## monoclinic ZrO₂
r²SCAN results
mean atomic volume: 11.8 Å3/atom
measured: volume 11.74 Å³/atom (diffraction)

## PdAg3N (Pm-3m)
r2SCAN+rVV10 results
mean atomic volume: 15.1 Å3/atom

## InHg₂AgSe₂S₂ (Fmm2, no. 42)
HSE06 results
mean atomic volume: 27.1 Å3/atom

## ordered RbBa₀.₅Sr₀.₅Sb (P-4m2, no. 115)
r²SCAN results
mean atomic volume: 47.5 Å3/atom

## CuPt₂Ir (Pmmm, no. 47)
HISS results
mean atomic volume: 14.0 Å3/atom

## A15 Nb₃Si, under uniaxial strain of +1% in the [110] direction
HSE06 results
remark: doubtful: the cells may differ in a second way, such as a distortion that only some of them made, so their differences needn't come from the stated change
mean atomic volume: 16.5 Å3/atom
measured: unstrained Nb3Si (Pm-3m): volume 18.79 Å³/atom (diffraction)

## Pb₂Sn₂CGe₃ (Pmm2, no. 25)
HSE06 results
mean atomic volume: 26.5 Å3/atom

## Ga₅IrY (P4/mmm, no. 123)
HSE06 results
mean atomic volume: 18.2 Å3/atom

## AgAlSiTe2Se2 (C2)
LDA results
mean atomic volume: 25.8 Å3/atom

## MgTeO₄ (I-4, no. 82)
HSE06 results
mean atomic volume: 22.6 Å3/atom

## SnPb₅S₂Te₄ (Pm, no. 6), -1.2% (100) biaxial strain
GGA-PBEsol results
mean atomic volume: 29.9 Å3/atom

## Al₈Rh₃Ni (Pm-3m, no. 221)
LDA results
mean atomic volume: 15.7 Å3/atom

## Mo₄NbSi (Amm2, no. 38), under uniaxial strain of +1% in the [001] direction
GGA-PBEsol results
mean atomic volume: 15.2 Å3/atom

## RhPt (P-6m2, no. 187)
MACE-MPA-0 (machine-learned potential) results
mean atomic volume: 15.0 Å3/atom

## MgPd2As (Fm-3m)
r2SCAN-L results
mean atomic volume: 15.9 Å3/atom

## ordered Sc₀.₅In₀.₁₂₅Al₀.₃₇₅N (R3m, no. 160)
r²SCAN results
mean atomic volume: 10.4 Å3/atom

## rock-salt ScSe (Fm-3m, no. 225), +0.75% (110) biaxial strain
MS2 results
mean atomic volume: 20.4 Å3/atom
measured: unstrained ScSe (Fm-3m): volume 20.09 Å³/atom (diffraction)

## ordered Na₀.₅Li₀.₅BeBi (P-3m1, no. 164)
optB86b-vdW results
mean atomic volume: 21.2 Å3/atom

## Rb₃FrI₄ (Cmmm, no. 65)
r²SCAN results
mean atomic volume: 53.7 Å3/atom

## Fr₃OBr (P6₃/mmc, no. 194)
r²SCAN results
mean atomic volume: 40.7 Å3/atom

## AgYTe₂ (P-3m1, no. 164)
r2SCAN+D3(BJ)-ATM results
mean atomic volume: 28.4 Å3/atom

## Al₂Ta₃Ti₃C₄ (P3m1, no. 156)
GGA-PBEsol results
mean atomic volume: 12.7 Å3/atom

## Sn₂Hf (Cmcm, no. 63), -0.75% (001) biaxial strain
HSE06 results
mean atomic volume: 22.4 Å3/atom

## MgSO₄ (F-43m, no. 216)
GGA-PBEsol results
mean atomic volume: 19.8 Å3/atom
measured: MgSO4 (Pnma): volume 11.35 Å³/atom (293 K, diffraction)

## NbAlPb₂O₆ (Pmm2, no. 25)
HSE06 results
mean atomic volume: 12.3 Å3/atom

## Mg₂AgBO₄ (I-42m, no. 121)
HSE06 results
mean atomic volume: 10.5 Å3/atom

## Pt₃YP (P4mm, no. 99), -3% (001) biaxial strain
GGA-PBEsol results
mean atomic volume: 16.4 Å3/atom

## BaTaO3 (P4/mmm)
HSE06 results
mean atomic volume: 13.6 Å3/atom

## MgBa₂Se₃ (Immm, no. 71)
LAK results
mean atomic volume: 32.3 Å3/atom

## MgTe (R-3m, no. 166), under uniaxial strain of -3% in the [11-20] direction
r2SCAN+D3(BJ) results
mean atomic volume: 32.4 Å3/atom
measured: unstrained MgTe (P63mc): volume 32.42 Å³/atom (diffraction)

## Ge₃Se (Cmcm, no. 63)
HSEsol results
mean atomic volume: 19.7 Å3/atom

## NiRu₂ (P-62m, no. 189)
GGA-PBEsol results
mean atomic volume: 12.5 Å3/atom